Simulation summary

## monoclinic As2Se3 in P21/c
r²SCAN+rVV10 results
total magnetic moment per atom: 0.00 μ_B/atom

## C22H4O2F8 in P-1
HSE06+D3 results
total magnetic moment per atom: 0.00 μ_B/atom

## cesium chlorate (CsClO3) in R3m
r2SCAN results
total magnetic moment per atom: 0.00 μ_B/atom

## Al3BC3 in P63/mmc
r2SCAN results
total magnetic moment per atom: 0.00 μ_B/atom

## BaLaZnRuO6 in P1
r2SCAN results
total magnetic moment per atom: 0.00 μ_B/atom

## CdCrO(PO4) in C2/c
r²SCAN+U results
total magnetic moment per atom: 0.00 μ_B/atom

## Cu2HgGeSe2S2 in C2
r²SCAN+rVV10 results
total magnetic moment per atom: 0.00 μ_B/atom

## Cu2MgSiTe3S in Cm
HSE06 results
total magnetic moment per atom: 0.00 μ_B/atom

## pilsenite (Bi4Te3)
rev-vdW-DF2 results
total magnetic moment per atom: 0.00 μ_B/atom

## HgWO4 in C2/c
r²SCAN+U results
total magnetic moment per atom: 0.00 μ_B/atom

## LaNi2GeH in Cmcm
r2SCAN results
total magnetic moment per atom: 0.00 μ_B/atom

## Na3FeO3 in P21/c
r²SCAN+U results
total magnetic moment per atom: 0.00 μ_B/atom

## LiAsTeO6 in P-31c
r2SCAN results
total magnetic moment per atom: 0.00 μ_B/atom

## Tl2NiMn2O6 in R-3
r²SCAN+U results
remark: the magnetic order is undecided
total magnetic moment per atom: 0.36 μ_B/atom

## BaCuSF in P4/nmm
r2SCAN results
total magnetic moment per atom: 0.00 μ_B/atom

## MnPd6Bi in P4/mmm
r2SCAN results
remark: the magnetic order is undecided
total magnetic moment per atom: 0.61 μ_B/atom

## alpha-strontium metasilicate in C2/c
HSE06 results
total magnetic moment per atom: 0.00 μ_B/atom

## SrSn3 in I4/mmm
r2SCAN results
total magnetic moment per atom: 0.00 μ_B/atom

## RbSe4 in Pbcm
r²SCAN+rVV10 results
total magnetic moment per atom: 0.00 μ_B/atom

## Zr2MoIn in P4/mmm
r2SCAN results
total magnetic moment per atom: 0.00 μ_B/atom

## Fe2CoGe in F-43m
r2SCAN results
total magnetic moment per atom: 1.47 μ_B/atom
measured: saturation moment per atom 1.25 μB (polycrystal, 5 K, SQUID magnetometry at 5 T)

## Fe2CoSn in F-43m
r2SCAN results
total magnetic moment per atom: 1.59 μ_B/atom

## barium digermanate (BaGe2O5) in Cmce
r²SCAN+rVV10 results
total magnetic moment per atom: 0.00 μ_B/atom

## C49 TiSi2 in Cmcm
revTPSS results
total magnetic moment per atom: 0.00 μ_B/atom

## beta-digallium triselenide
HSE06 results
total magnetic moment per atom: 0.00 μ_B/atom

## spinel Y2MgSe4
r2SCAN results
total magnetic moment per atom: 0.00 μ_B/atom

## AgCr2S4 in Fd-3m
r2SCAN results
total magnetic moment per atom: 0.73 μ_B/atom

## Ti4Cu2O in Fd-3m
r2SCAN results
remark: the magnetic order is undecided
total magnetic moment per atom: 0.32 μ_B/atom

## Zn5SeS4 in I-4m2
HSE06 results
total magnetic moment per atom: 0.00 μ_B/atom

## Fe3Pt in Fm-3m
r2SCAN results
total magnetic moment per atom: 2.35 μ_B/atom
measured: Fe0.75Pt0.25 (Pm-3m): saturation moment per atom 2.15 μB

## Mg5VO6 in P2/m
r²SCAN+U results
total magnetic moment per atom: 0.00 μ_B/atom

## trirutile Ta2VO6
r²SCAN+U results
total magnetic moment per atom: 0.00 μ_B/atom